LDA predicts that Co3Mo3Ta2 [Amm2, no. 38] (at 3 GPa) has an electronic DOS in a window of about ±0.2 eV centered on the Fermi energy of 1.254 states/eV per atom.
rSCAN gives Be2MgAs2 [P-3m1, no. 164] a K0 of 82 GPa.
HSE06 gives TaPb2FeO6 [Fm-3m, no. 225] (+2% biaxial strain in the (111) plane) (remark: doubtful) a largest local spin magnetic moment μ_spin of 4.248 μB. As measured, unstrained TaPb2FeO6 (alloy, R3m) has an ordered moment of 3.08 μB (for Fe, 10 K, neutron powder diffraction).
MACE-MPA-0 (machine-learned potential) predicts that CaBa2As2 [Cmc21, no. 36] has a K0 of 29 GPa.
HSE06@PBE predicts that a 2D form of CdBr2 has a calculated energy gap of 4.40 eV.
PBEsol gives AlHf3C2 MAX phase an electronic DOS in a window of about ±0.4 eV centered on the Fermi energy of 0.253 states/eV per atom.
SevenNet-0 (machine-learned potential) gives W2AlCuO8 [P2, no. 3] (remark: without LO-TO splitting) a highest phonon wavenumber at q = 0 (without LO–TO splitting) of 802 cm^-1.
PBEsol predicts that Co2MgO3 [P3m1, no. 156] has a largest local spin magnetic moment μ_spin of 2.402 μB.
GLLB-SC gives monoclinic NaOH [P21/m, no. 11] a calculated energy gap of 6.88 eV.
PBE gives Ni2Ti2GeSi [Pmn21, no. 31] a volume per atom of 13.6 Å^3/atom.
PBE+D3(BJ) gives ZrTe2 [P-3m1, no. 164] (-2% biaxial strain in the (0001) plane) a lattice parameter along the a axis of 3.786 Å, a c of 6.579 Å, a ρ_calc of 7.042 g/cm3, a mean distance to the closest neighbouring atom of 2.869 Å, a shortest Te–X distance (X in the first shell) of 2.869 Å and a d_max from Te to its first coordination shell of 2.869 Å. Measurements on unstrained ZrTe2 (CdI2 type, P-3m1) find a = 3.95 Å. Measurements on unstrained ZrTe2 (P-3m1) find a density of 6.38 g/cm³.
PBE predicts that ZnHgSe2 [P3m1, no. 156] has a K0 of 48 GPa.
PBEsol gives AlTlMg2Cl8 [Cmmm, no. 65] a volume per atom of 25.7 Å^3/atom.
PBEsol gives La2ZnO4 [I4/mmm, no. 139] (+2.25% shear strain between [110] and [001]) (remark: doubtful) a hole effective mass (harmonic mean over directions) of 0.673 m0.
PET-OMat-S (machine-learned potential) predicts that MoW6 [Fmmm, no. 69] (+2% biaxial strain in the (010) plane) has a strain energy per atom of 18.80 meV per atom and an avg. in-plane stress (+ = tension) of 9.008 GPa.
PBEsol gives Ti3HfO8 [C2/m, no. 12] (+1.5% biaxial strain in the (100) plane) a lattice parameter along the a axis of 9.093 Å, a unit cell dimension b of 6.119 Å, a c of 4.723 Å, a ρ_calc of 5.688 g/cm3, a mean distance to the closest neighbouring atom of 1.971 Å and a shortest Ti–X distance (X in the first shell) of 1.950 Å.
RPBE+D3 gives Ga2Mg2O5 [P21/m, no. 11] (remark: doubtful: it includes the strain energy of another functional's geometry) a formation energy of -2.12 eV per atom.
PBEsol predicts that cubic AlLaO3 [Pm-3m, no. 221] has a total energy with respect to the Imma structure of 5.43 meV per atom.
PBE+D3 gives Sb4Se3Te3 [P-1, no. 2] (remark: doubtful: it includes the strain energy of another functional's geometry) a formation energy of -0.18 eV per atom.
r2SCAN predicts that AgNbS3 [R3c] has a volume per atom of 20.7 Å^3/atom.
PBE predicts that AlYO3 [R-3c, no. 167] has a lowest ω_opt(Γ) (< 0 if imaginary) of 44.66 cm^-1.
PW91 gives BiTl2Na [Fm-3m, no. 225] a volume per atom of 31.1 Å^3/atom.
rSCAN gives body-centered cubic Al an electronic DOS in a window of about ±0.2 eV centered on the Fermi energy of 0.385 states/eV per atom and a total energy with respect to the P63/mmc structure of 101.3 meV per atom.
PBE+D3(BJ) predicts that GaIn3Se2S2 [R3m, no. 160] (+3% biaxial strain in the (0001) plane) has a hole effective mass (harmonic mean over directions) of 0.352 m0, a strain energy per atom of 11.59 meV per atom and an avg. in-plane stress (+ = tension) of 2.278 GPa.
LDA predicts that anatase-type ZrO2 [I41/amd] (remark: without LO-TO splitting) has a highest phonon wavenumber at q = 0 (without LO–TO splitting) of 637 cm^-1. In experiments on ZrO2 (monoclinic, P21/c), the highest zone-centre phonon is 757 cm⁻¹ (highest Raman-active mode, Raman spectroscopy).
r2SCAN gives Ge3Sn [R3m, no. 160] a volume per atom of 25.9 Å^3/atom.
rev-vdW-DF2 predicts that NbMoSSe3 [P3m1] has a formation energy of -0.83 eV per atom.
PBE predicts that Mg3Zr [Pm-3m, no. 221] (on the lattice of ZrCd3) has an electronic DOS in a window of about ±0.2 eV centered on the Fermi energy of 0.928 states/eV per atom and a mean magnitude of the group velocity on the Fermi surface of 3.451 10⁵ m/s.
LDA predicts that Al2CoRu [P4/mmm, no. 123] (-2.4% biaxial strain in the (001) plane) (remark: without LO-TO splitting) has a highest phonon wavenumber at q = 0 (without LO–TO splitting) of 399 cm^-1.
PET-MAD-S 1.6 (machine-learned potential) predicts that SnSiC2 [P63mc] has a C44 of 103.4 GPa.
PBE predicts that Al2Ga3InN6 [P-4m2, no. 115] (-1.5% biaxial strain in the (110) plane) has a volume per atom of 11.8 Å^3/atom.
r2SCAN gives HfZr3S8 [P1] a calculated minimum direct band gap of 1.344 eV.